Li2GeTe3 [Imm2]
functional: hybrid DFT (HSE06)
lattice constant a: 4.265 Å
lattice constant b: 13.15 Å
lattice constant c: 6.447 Å
density: 4.310 g/cm³
mean distance to the nearest neighbour: 2.616 Å

SO2 (sulfur dioxide) [Aea2], under uniaxial strain of +1.6% in the [100] direction
functional: HSE06+D3
lattice constant a: 6.197 Å
lattice constant b: 5.922 Å
density: 1.854 g/cm³
mean distance to the nearest neighbour: 1.423 Å
shortest distance from O to its first shell of neighbours: 1.423 Å
longest distance from O to its first shell of neighbours: 1.423 Å
experiment: SO2 (Aea2): a = 6.07, b = 5.94, c = 6.14 Å (143 K, diffraction, on the paper's own axes); unstrained SO2 (phase not stated): density 1.9 g/cm³

MnFeCoNi [I-4m2], at 12 GPa
functional: DFT (PBEsol)
lattice constant a: 3.402 Å
lattice constant c: 6.839 Å
density: 9.581 g/cm³
mean distance to the nearest neighbour: 2.406 Å
shortest distance from Mn to its first shell of neighbours: 2.406 Å
longest distance from Mn to its first shell of neighbours: 2.412 Å

Na2ZnSiSe4 [I-4], at 2 GPa
functional: hybrid DFT (HSE06)
lattice constant a: 6.622 Å
lattice constant c: 8.835 Å
density: 3.903 g/cm³
mean distance to the nearest neighbour: 2.435 Å
shortest distance from Na to its first shell of neighbours: 2.782 Å
longest distance from Na to its first shell of neighbours: 2.973 Å

Na3Ba3As2Bi [P-62m], pressurized to 4.5 GPa
functional: hybrid DFT (HSE06)
lattice constant a: 7.904 Å
lattice constant c: 4.758 Å
density: 5.417 g/cm³
mean distance to the nearest neighbour: 3.131 Å
shortest distance from Bi to its first shell of neighbours: 3.096 Å
longest distance from Bi to its first shell of neighbours: 3.440 Å

FeIn2SnO6 [R-3], ferromagnetic order
functional: DFT (PBEsol)
lattice constant a: 5.505 Å
lattice constant c: 14.12 Å
density: 6.722 g/cm³
mean distance to the nearest neighbour: 2.092 Å

MnNi3Ga2 [P-3m1], parallel spins
functional: DFT (PBEsol)
lattice constant a: 4.038 Å
lattice constant c: 4.990 Å
density: 8.728 g/cm³
mean distance to the nearest neighbour: 2.446 Å

SrZrO3 (strontium zirconate) [Pnma], +2% isotropic strain within the (100) plane
functional: hybrid DFT (HSE06)
lattice constant a: 5.740 Å
lattice constant b: 8.355 Å
lattice constant c: 5.894 Å
density: 5.330 g/cm³
mean distance to the nearest neighbour: 2.197 Å
shortest distance from Sr to its first shell of neighbours: 2.571 Å
experiment: SrZrO3 (perovskite, Pnma): a = 4.101 Å (on the paper's own axes); unstrained SrZrO3 (orthorhombic-I perovskite, Pnma): density 5.46 g/cm³ (298 K, theoretical density)

CaZrNb2O8 [I-4m2]
functional: hybrid DFT (HSE06)
lattice constant a: 7.141 Å
lattice constant c: 6.486 Å
density: 4.469 g/cm³
mean distance to the nearest neighbour: 1.898 Å
shortest distance from Zr to its first shell of neighbours: 2.165 Å
longest distance from Zr to its first shell of neighbours: 2.351 Å

NbMnIrAl [F-43m]
functional: DFT (r2SCAN)
lattice constant a: 6.087 Å
density: 10.81 g/cm³
mean distance to the nearest neighbour: 2.636 Å

NaBaHgBi [F-43m], +1.5% isotropic strain within the (111) plane
functional: hybrid DFT (HSE06)
lattice constant a: 8.201 Å
density: 6.866 g/cm³
mean distance to the nearest neighbour: 3.459 Å
shortest distance from Ba to its first shell of neighbours: 3.527 Å
longest distance from Ba to its first shell of neighbours: 3.560 Å
strain normal to the (111) plane: -1.268 %

Zr2NiS4 [Cm]
functional: DFT (r2SCAN)
lattice constant a: 13.23 Å
lattice constant b: 3.687 Å
lattice constant c: 6.313 Å
density: 4.532 g/cm³
mean distance to the nearest neighbour: 2.361 Å
β of the conventional cell: 118.5 °